According to DFT-PBEsol, trigonal Bi2GaTl (space group P3m1) (remark: doubtful: it includes the strain energy of another functional's geometry) has an E_f of 0.2 eV/atom.
At the DFT (LDA) level, CaTi2S4 (space group I41/amd) shows a net magnetization of 0.1 Bohr magnetons per atom.
At the PET-OMAD-S+D3(BJ) (machine-learned potential) level, orthorhombic ordered Mg0.875Zn0.125O (space group Cmmm) (ε = -2.25% along [100], all other strain components zero) shows an energy relative to the unstrained structure of 5.329 meV/atom and a uniaxial stress (tension positive) of -8.449 GPa.
At the DFT-r2SCAN level, rutile-type tellurium dioxide shows an average volume per atom of 14 A^3/atom. In the lab, it shows a volume of 14.50 Å³/atom (diffraction).
At the DFT-r2SCAN level, orthorhombic Fe2MnPd4Pt5 (space group Pmm2) shows a mean density of states in a window of roughly ±0.4 eV centred on EF of 0.657 states/eV per atom, a degree of spin polarisation around EF of -19.41 % and a maximum spin magnetic moment on a single atom of 4.015 μB.
At the DFT-r2SCAN level, orthorhombic MoN2Ti3 (space group Imm2) ([010] axis strained uniaxially by +1.5%) shows a distance from N to its farthest first-shell neighbor of 2.122 angstrom.
According to DFT-PBEsol, beta-nickel monoaluminide ((001)-plane biaxial strain: +0.75%) (remark: without LO-TO splitting) has a top zone-centre optical mode of 301 1/cm.
According to DFT (LDA), monoclinic ordered W0.5Mo0.5O3 (space group P21/m) ((001)-plane biaxial strain: +1.5%) has an electron effective mass of 0.62 m_e.
According to DFT-PBE, monoclinic Cd3MgO7Zn3 (space group Cm) ([001] axis strained uniaxially by +0.8%) has an electron effective mass of 0.09 m_e.
According to DFT (LDA), trigonal C2SiTi (space group P3m1) ((0001)-plane biaxial strain: -1%) (remark: without LO-TO splitting) has a top zone-centre optical mode of 845 1/cm.
According to GFN1-xTB (tight binding), rhombohedral ordered Si0.5Ge0.5 (space group R3m) has a wavenumber of the lowest-lying optical phonon at the Brillouin zone centre (negative if imaginary) of 69.73 1/cm.
At the PET-MAD-S 1.6 (machine-learned potential) level, tetragonal Cs2Cu2Se4Ti (space group P42/mcm) (-3% (001) biaxial strain, out-of-plane dimension fixed) shows an energy relative to the unstrained structure of 12.76 meV/atom and an avg. in-plane stress (+ = tension) of -2.668 GPa.
According to MACE-MPA-0 (machine-learned potential), fluorite-type nickel disilicide has a bulk modulus B0 of 164 GPa.
At the DFT-r2SCAN level, orthorhombic CN7Ti8 (space group Cmmm) ((001)-plane biaxial strain: +3%) shows an average volume per atom of 10 A^3/atom.
At the DFT-PBEsol level, t-zirconia ((001)-plane biaxial strain: -3%) shows a calculated minimum vertical band gap of 4.269 eV. Experiment gives ZrO2 (tetragonal, P42/nmc) a smallest direct gap of 5.87 eV (film, nanostructure, 5 nm layers in Al2O3 nanolaminate, Al2O3 absorption subtracted, optical transmission and reflection).
According to DFT-PBEsol, W3Ag (space group R-3m) has a calculated band gap Eg of 0.0 eV.